We ran r²SCAN+U on Co3 Mn3 O12 W2 [P1] and found that its heat of formation is -1.89 eV atom⁻¹.
We ran DFT (PBE) on HfFe2Si2 [Pbcm] and found that its crystallographic density D_x is 8.74 g/cm^3, its formation energy with respect to competing phases is 2 meV/atom, its cohesive energy is 5.73 eV atom⁻¹ and its total density of states (TDOS) at E_F is 0.49 per eV per atom.
We ran DFT (r2SCAN) on Ba1 Li1 Mn1 Sb2 [I-4m2] and found that its magnetic moment is 0.80 μB/atom.
When Dy1 S3 Si1 [R-3] is calculated with hybrid DFT (HSE06) (remark: 4f levels left out), the theoretical band gap is 2.13 eV.
When Au1 Ce1 Sb2 [P4/nmm] is calculated with DFT (r2SCAN), the largest atomic magnetic moment is 0.92 Bohr magnetons, the volume magnetization μ_0M is 0.10 T, the abs((N_↑ − N_↓)/(N_↑ + N_↓)) at E_F is 44 % and the lowest energy among non-FM spin configurations, referenced to FM is 2 meV per magnetic atom. Experimentally, Au1 Ce1 Sb2 (P4/nmm) has an ordered moment of 1.8 μB (for Ce, give or take 0.2, the amplitude of a sinusoidal spin-density wave, at 2 K, by neutron diffraction, on a single crystal) and a saturation moment per atom of 0.41 μB (single crystal, in a saturating field, along c, saturation magnetization near 7 T along the easy c axis).
We ran DFT (r2SCAN) on Cl6 Cs2 Pd1 Zn1 [Fm-3m] and found that its heat of formation is -1.51 eV atom⁻¹.
When C1 Hf3 O4 [R-3m] is calculated with DFT (r2SCAN), the heat of formation is -2.97 eV atom⁻¹.
We ran DFT (r2SCAN) on CuMoO4 [P-1] and found that its largest atomic magnetic moment is 0.68 Bohr magnetons, its volume magnetization μ_0M is 0.12 T and its lowest energy among non-FM spin configurations, referenced to FM is 2 meV per magnetic atom.
When Li2 Na2 O5 Te1 [C2/m] is calculated with hybrid DFT (HSE06), the theoretical minimum vertical gap between the valence and conduction bands is 4.74 eV.
When F6 K2 Na1 W1 [Fm-3m] is calculated with DFT (r2SCAN), the theoretical band gap is 2.00 eV.
When Ba2La2Co4O11 [Cmmm] (double counting: fixed, kelvin: 600) is calculated with PBEsol+DMFT at 600 K with a fixed double counting, paramagnetic, the largest long-lived local moment of the paramagnet along a single axis from dynamical mean-field theory is 2.2 Bohr magnetons and the largest instantaneous local magnetic moment along one axis from DMFT is 2.41 Bohr magnetons.
When B5SeS4 [C2/m] is calculated with DFT (r2SCAN), the heat of formation is -0.42 eV atom⁻¹.
We ran hybrid DFT (HSE06) on monoclinic LaBiOS2 and found that its theoretical minimum vertical gap between the valence and conduction bands is 1.25 eV. Experiment gives LaBiOS2 (P4/nmm) an optical gap of 1.0 eV (from a Tauc plot that assumes a direct transition, at an unstated temperature, by diffuse reflectance, on a powder).
We ran hybrid DFT (HSE06) on BaTeO3 (barium tellurite) [R3m] and found that its theoretical band gap is 2.85 eV. Measurements on BaTeO3 (P21/m) find an optical gap of 3.8 eV (from a Tauc plot for direct transitions, at an unstated temperature, by diffuse reflectance, on a powder).
We ran r²SCAN+U on F15 Sc2 V3 [Pmm2] and found that its largest atomic magnetic moment is 1.54 Bohr magnetons, its volume magnetization μ_0M is 0.00 T and its lowest energy among non-FM spin configurations, referenced to FM is -10.4 meV per magnetic atom.
When Ca1 F6 Sn1 [Cmcm] is calculated with hybrid DFT (HSE06), the theoretical minimum vertical gap between the valence and conduction bands is 8.09 eV.